{"compound": "dicalcium cuprate (Ca₂CuO₃)", "space_group": "Immm", "method": "PBEsol", "unit-cell parameter a [Å]": 3.228, "unit-cell edge length b [Å]": 3.780, "length of lattice vector c [Å]": 12.01, "density ρ [g/cm3]": 4.346, "avg. NN distance r_NN [Å]": 2.034, "minimum atomic pair distance r_min [Å]": 1.890, "measured": "a = 3.259, b = 3.779, c = 12.239 Å (diffraction, on the paper's own axes), density 4.21 g/cm³ (single crystal, X-ray density)"}
{"compound": "Ti₂ZrPb₃O₉", "space_group": "Pm", "system": "Bi_Pb (4-fold site), 1-in-6 replacement", "method": "PBEsol", "unit-cell parameter a [Å]": 5.777, "unit-cell edge length b [Å]": 3.986, "length of lattice vector c [Å]": 8.946, "doped-site bond distance d_avg, averaged over the 4 nearest neighbours [Å]": 2.314, "volume change per atom [%]": 0.216}
{"compound": "HfTaS2Te2", "space_group": "P2/m", "method": "PBE+D3(BJ)", "unit-cell parameter a [Å]": 6.194, "unit-cell edge length b [Å]": 3.541, "length of lattice vector c [Å]": 6.420, "density ρ [g/cm3]": 8.037, "avg. NN distance r_NN [Å]": 2.598, "lattice parameter β (conventional cell) [°]": 95.12}
{"compound": "AlHfN", "space_group": "Pmn2₁", "system": "C_N, 12.5% C-doped", "method": "PBEsol", "unit-cell parameter a [Å]": 3.077, "unit-cell edge length b [Å]": 5.072, "length of lattice vector c [Å]": 4.999, "doped-site bond distance d_avg, averaged over the 3 nearest neighbours [Å]": 1.998, "volume change per atom [%]": -0.033}
{"compound": "NiAs-type MoN", "space_group": "P63/mmc", "method": "PBEsol", "unit-cell parameter a [Å]": 2.894, "length of lattice vector c [Å]": 5.427, "density ρ [g/cm3]": 9.274, "avg. NN distance r_NN [Å]": 2.153, "minimum atomic pair distance r_min [Å]": 2.153, "measured": "MoN (phase not stated): density 9180 kg/m³"}
{"compound": "Ti2P", "space_group": "P-62m", "method": "PBE", "unit-cell parameter a [Å]": 6.621, "length of lattice vector c [Å]": 3.507, "measured": "a = 6.715, c = 3.462 Å (Fe2P type)"}
{"compound": "zincblende boron phosphide", "system": "Si_P, 1-in-27 replacement", "method": "r2SCAN", "unit-cell parameter a [Å]": 4.536, "doped-site bond distance d_avg, averaged over the 4 nearest neighbours [Å]": 2.009, "volume change per atom [%]": 0.274}
{"compound": "ordered W₀.₂₅Mo₀.₇₅Se₂", "space_group": "P6̄m2", "method": "r²SCAN+D3(BJ)", "unit-cell parameter a [Å]": 3.301, "length of lattice vector c [Å]": 26.04}
{"compound": "Al₁₂Hf₃Sc", "space_group": "P4mm", "system": "Ga_Al (site 7 of 8), 1-in-24 replacement", "method": "PBE", "unit-cell parameter a [Å]": 4.006, "length of lattice vector c [Å]": 17.22, "doped-site bond distance d_avg, averaged over the 12 nearest neighbours [Å]": 2.936, "volume change per atom [%]": -0.047}
{"compound": "ordered Sn₀.₁₂₅Ge₀.₂₅Si₀.₆₂₅", "space_group": "Amm2", "method": "PBEsol", "unit-cell parameter a [Å]": 3.966, "unit-cell edge length b [Å]": 7.984, "length of lattice vector c [Å]": 11.28, "density ρ [g/cm3]": 3.759, "avg. NN distance r_NN [Å]": 2.407, "mean bond length at the Ge site for 4-fold coordination [Å]": 2.461}
{"compound": "Hf2ZrSe3Te3", "space_group": "Cm", "method": "PBE+D3(BJ)", "unit-cell parameter a [Å]": 14.43, "unit-cell edge length b [Å]": 3.800, "length of lattice vector c [Å]": 9.230, "lattice parameter β (conventional cell) [°]": 107.2}
{"compound": "GeTiO₄", "space_group": "Cmmm", "system": "Sc_Ti, 1-in-4 replacement", "method": "PBE", "unit-cell parameter a [Å]": 6.482, "unit-cell edge length b [Å]": 6.577, "length of lattice vector c [Å]": 2.950, "doped-site bond distance d_avg, averaged over the 6 nearest neighbours [Å]": 2.076, "volume change per atom [%]": 2.248}
{"compound": "Ge₃Si₂C", "space_group": "P3m1", "system": "Al_Si (next to 4 Ge), 1-in-8 replacement", "method": "r2SCAN", "unit-cell parameter a [Å]": 3.667, "length of lattice vector c [Å]": 9.303, "doped-site bond distance d_avg, averaged over the 4 nearest neighbours [Å]": 2.369, "volume change per atom [%]": 0.264}
{"compound": "TaTi3Si4", "space_group": "Pmmm", "method": "PBEsol", "unit-cell parameter a [Å]": 3.567, "unit-cell edge length b [Å]": 4.303, "length of lattice vector c [Å]": 7.549}
{"compound": "nonacobalt octasulfide (Co₉S₈)", "space_group": "I4/mmm", "method": "PBE", "unit-cell parameter a [Å]": 6.923, "length of lattice vector c [Å]": 9.791}
{"compound": "AuSbTe2", "space_group": "R3m", "method": "PBEsol", "unit-cell parameter a [Å]": 4.138, "length of lattice vector c [Å]": 21.41}
{"compound": "CeSi", "space_group": "Pnma", "method": "PBEsol", "unit-cell parameter a [Å]": 8.106, "unit-cell edge length b [Å]": 3.835, "length of lattice vector c [Å]": 5.730, "density ρ [g/cm3]": 6.272, "avg. NN distance r_NN [Å]": 2.721, "minimum atomic pair distance r_min [Å]": 2.452, "measured": "a = 8.301, b = 3.966, c = 5.965 Å (295 K, neutron powder diffraction, on the paper's own axes), density 5.67 g/cm³ (X-ray density)"}
{"compound": "ordered WS₁.₇₅Se₀.₂₅", "space_group": "Pm", "method": "PBE+D3(BJ)", "unit-cell parameter a [Å]": 5.487, "unit-cell edge length b [Å]": 3.169, "length of lattice vector c [Å]": 12.24}
{"compound": "ordered Ge₀.₁₂₅Si₀.₈₇₅", "space_group": "Cmm2", "method": "PBE", "unit-cell parameter a [Å]": 3.882, "unit-cell edge length b [Å]": 9.484, "length of lattice vector c [Å]": 9.545, "density ρ [g/cm3]": 2.544, "avg. NN distance r_NN [Å]": 2.368, "mean bond length at the Ge site for 4-fold coordination [Å]": 2.422}
{"compound": "ordered Ca₃AsCl₁.₅Br₁.₅", "space_group": "P4̄m2", "system": "S_Cl (site 2 of 2), 1-in-6 replacement", "method": "PBEsol", "unit-cell parameter a [Å]": 5.761, "length of lattice vector c [Å]": 11.59, "doped-site bond distance d_avg, averaged over the 4 nearest neighbours [Å]": 2.783, "volume change per atom [%]": -0.298}
{"compound": "PtNi3Si4", "space_group": "R3", "system": "Al substituting for Si (next to 6 Ni, 1 Pt and 6 Si), 6.25% Al", "method": "PBE", "unit-cell parameter a [Å]": 6.544, "length of lattice vector c [Å]": 8.046, "doped-site bond distance d_avg, averaged over the 13 nearest neighbours [Å]": 2.688, "volume change per atom [%]": 0.054}
{"compound": "beta-ditantalum nitride", "method": "PBE", "unit-cell parameter a [Å]": 5.314, "length of lattice vector c [Å]": 4.957, "density ρ [g/cm3]": 15.45, "avg. NN distance r_NN [Å]": 2.156, "mean bond length at the N site for 6-fold coordination [Å]": 2.165, "measured": "a = 5.255, c = 4.919 Å (trigonal); Ta2N (P63/mmc): density 15.6 g/cm³ (300 K, bulk material)"}
{"compound": "SnSi3", "space_group": "P1", "method": "PBEsol", "unit-cell parameter a [Å]": 3.964, "unit-cell edge length b [Å]": 7.048, "length of lattice vector c [Å]": 10.73}
{"compound": "Cu2InGaSe4", "space_group": "I-4", "system": "Pb substituting for Cu (site 1 of 2), 1 in 8", "method": "PBEsol", "unit-cell parameter a [Å]": 5.771, "length of lattice vector c [Å]": 11.47, "doped-site bond distance d_avg, averaged over the 4 nearest neighbours [Å]": 2.866, "volume change per atom [%]": 5.110}
{"compound": "rock-salt BaSe", "space_group": "Fm-3m", "method": "PBEsol", "unit-cell parameter a [Å]": 6.558, "measured": "a = 6.595 Å (quoted experimental value)"}
{"compound": "YScAlN3", "space_group": "P3m1", "method": "PBE", "unit-cell parameter a [Å]": 3.207, "length of lattice vector c [Å]": 7.771}
{"compound": "HgPtMgSi", "space_group": "P6₃mc", "system": "Ag_Hg, 1-in-8 replacement", "method": "PBE", "unit-cell parameter a [Å]": 4.314, "length of lattice vector c [Å]": 8.970, "doped-site bond distance d_avg, averaged over the 11 nearest neighbours [Å]": 2.871, "volume change per atom [%]": -1.063}
{"compound": "WMoS2Se2", "space_group": "P3m1", "method": "PBE+D3(BJ)", "unit-cell parameter a [Å]": 3.214, "length of lattice vector c [Å]": 12.44}
{"compound": "Zn₃SSeTe", "space_group": "P3m1", "method": "PBEsol", "unit-cell parameter a [Å]": 4.024, "length of lattice vector c [Å]": 9.866}
{"compound": "HfTiSi2", "space_group": "P21/m", "system": "W substituting for Hf, 12.5% W", "method": "PBEsol", "unit-cell parameter a [Å]": 5.075, "unit-cell edge length b [Å]": 3.678, "length of lattice vector c [Å]": 6.621, "doped-site bond distance d_avg, averaged over the 7 nearest neighbours [Å]": 2.633, "volume change per atom [%]": -1.411}
{"compound": "Al₃Cu₂Ni", "space_group": "P2/m", "method": "PBE", "unit-cell parameter a [Å]": 5.111, "unit-cell edge length b [Å]": 4.170, "length of lattice vector c [Å]": 7.233}
{"compound": "ilmenite-type lithium metaarsenate", "method": "PBE", "unit-cell parameter a [Å]": 4.894, "length of lattice vector c [Å]": 14.49, "measured": "a = 4.808, c = 14.21 Å (diffraction)"}